First-principles data

## Ta3WSi2C6 [P3m1]
PBEsol results
ΔH_f: 0.17 eV per atom

## NbIrGe (niobium iridium germanide) [P-42m, no. 111]
BLYP results
remark: doubtful: it includes the strain energy of another functional's geometry
ΔH_f: -0.36 eV per atom

## TbMnSb2 [P4/nmm]
r2SCAN results
remark: doubtful: the cell isn't fully relaxed
ΔH_f: -0.77 eV per atom

## Ag2AuGaF6 (silver gold gallium fluoride) [C2/m, no. 12]
PBEsol results
ΔH_f: -1.51 eV per atom

## ordered PbS0.5Se0.5 [P4/mmm, no. 123]
rSCAN results
ΔH_f: -0.68 eV per atom

## Lu3TiO (lutetium titanium oxide) [Pm-3m, no. 221]
PBEsol results
ΔH_f: -1.05 eV per atom

## ScRhGaAl4 [P4/mmm]
MS0 results
ΔH_f: -0.67 eV per atom

## SnGeO4 [Cmmm]
SCAN results
ΔH_f: -1.85 eV per atom

## ScZr4TiSi4 (scandium zirconium titanium silicide) [P4/m, no. 83]
r2SCAN+SOC results
ΔH_f: -0.89 eV per atom

## NaCl-type ScP
HSE06 results
remark: doubtful: it includes the strain energy of another functional's geometry
ΔH_f: -1.69 eV per atom
expt.: formation enthalpy -343 kJ/mol, or -1.78 eV/atom (298 K, Knudsen effusion at 1767-2209 K)

## ordered Sr1.5Ca1.5Sn5 [C2, no. 5]
OFR2 results
remark: doubtful: it includes the strain energy of another functional's geometry
ΔH_f: -0.56 eV per atom

## ScPO4 [P6_222, no. 180]
r2SCAN results
ΔH_f: -3.06 eV per atom